Computed values

Ga7P4As3 (R3), (0001) in-plane biaxial strain of +0.5%
functional: HSE06@PBE
calculated energy band gap: 1.96 eV

H4NiO2BrCl (Cm)
functional: DFT-PBE
remark: doubtful
calculated energy band gap: 0.94 eV

MoTiCa2O6 (I4/m)
functional: DFT-PBE
remark: doubtful
net spin moment: 0.03 Bohr magnetons per atom

BiSnSbTe4, nanosheet
functional: HSE06@PBE
remark: doubtful
CBM depth below vacuum: 4.11 eV

ZrSrO3 (Amm2)
functional: LAK
calculated energy band gap: 4.08 eV

orthorhombic perovskite ZnNaF3, (001) in-plane biaxial strain of -1.5%
functional: HSE06@PBE
calculated minimum vertical band gap: 6.424 eV

Ba3BPO7 (P63mc), +0.75% uniaxial strain along [0001]
functional: DFT-r2SCAN
lattice parameter a: 5.512 Å
c: 14.81 Å
mass per unit volume: 4.822 g/cm³
average nearest-neighbor distance: 1.778 Å
distance from oxygen to the closest atom in its first coordination shell: 1.391 Å
d_max from O to its first coordination shell: 1.540 Å
expt.: unstrained Ba3BPO7 (hexagonal, P63mc): density 4.883 g/cm³ (calculated from X-ray cell); unstrained Ba3BPO7 (P63mc): a = 5.49, c = 14.755 Å

WGeSi2O8 (Pmmm)
functional: PET-OMat-S (machine-learned potential)
mean atomic volume: 9.7 A^3/atom

β-cristobalite SiO2 (I-42d), +0.5% biaxial strain in the (001) plane
functional: PBE+D4
calculated energy band gap: 5.97 eV
expt.: unstrained SiO2 (phase not stated): band gap 9.0 eV (indirect)

Al2TeS (Fmmm), at 2 GPa
functional: PET-OMAD-S (machine-learned potential)
mean atomic volume: 22.1 A^3/atom

ordered Hf0.5Ti0.5Si2 (Amm2)
functional: AM05
DOS near E_F (about ±0.2 eV): 0.234 states/eV per atom

Ni3La (R-3m), (0001) in-plane biaxial strain of -1%
functional: CHGNet 0.3.0 (machine-learned potential)
strain energy per atom: 1.505 meV/atom
average in-plane stress (tensile positive): -1.615 GPa

ZrLi2TeO6 (R3)
functional: PBE0@PBE
calculated minimum vertical band gap: 5.872 eV

BN (P-6m2), uniaxially strained by +3% along [11-20], zero transverse strain
functional: DFT (LDA)
remark: without LO-TO splitting
maximum zone-center phonon frequency (no LO-TO splitting): 1336 1/cm
expt.: unstrained BN (hexagonal, AA' stacking, P63/mmc): highest zone-centre phonon 1366 cm⁻¹ (Raman spectroscopy)

B6N5P (P-6m2)
functional: GFN1-xTB (tight binding)
remark: without LO-TO splitting
maximum zone-center phonon frequency (no LO-TO splitting): 2021 1/cm

Sn3TiS4Te4 (C2/m), shear strain of +5.4% between the [100] and [010] directions
functional: DFT (LDA)
DOS near E_F (about ±0.4 eV): 0.454 states/eV per atom

CuAu-I ordered InGaAs2 (P-4m2)
functional: HSE03
calculated energy band gap: 0.55 eV
expt.: Ga0.5In0.5As (alloy, F-43m): band gap 0.72 eV (polycrystal, 300 K, direct, n = 5e16 to 2.5e18 cm-3, photoconductivity)

BiSb3Se2Te4 (Cm)
functional: vdW-DF-cx
mean atomic volume: 31.6 A^3/atom

LiZn4PBi2 (P4/mmm)
functional: DFT-PBEsol
mean atomic volume: 26.5 A^3/atom

ordered PtPdGe0.5Si0.5 (Cm), uniaxially strained by +2.4% along [010], zero transverse strain
functional: DFT-r2SCAN
DOS near E_F (about ±0.4 eV): 0.347 states/eV per atom
strain energy per atom: 6.845 meV/atom
applied uniaxial stress (σ > 0 for tension): 5.406 GPa

ReWS4 (P-3m1)
functional: optB88-vdW
remark: doubtful: it includes the strain energy of another functional's geometry
E_form: -0.72 eV/atom

ReMoS4 (P-6m2)
functional: DFT-PBEsol
DOS near E_F (about ±0.2 eV): 0.546 states/eV per atom
degree of spin polarisation around E_F: 14.01 %
maximum spin magnetic moment on a single atom: 0.332 μ_B

antiperovskite GaCr3N, uniaxial [111] strain of +1.5%
functional: DFT-PBE
mean atomic volume: 11.2 A^3/atom

GeSn5N8 (Pm)
functional: DFT-PBEsol
remark: doubtful: the gap is so narrow that the bands may be inverted
electron effective mass: 0.11 m_0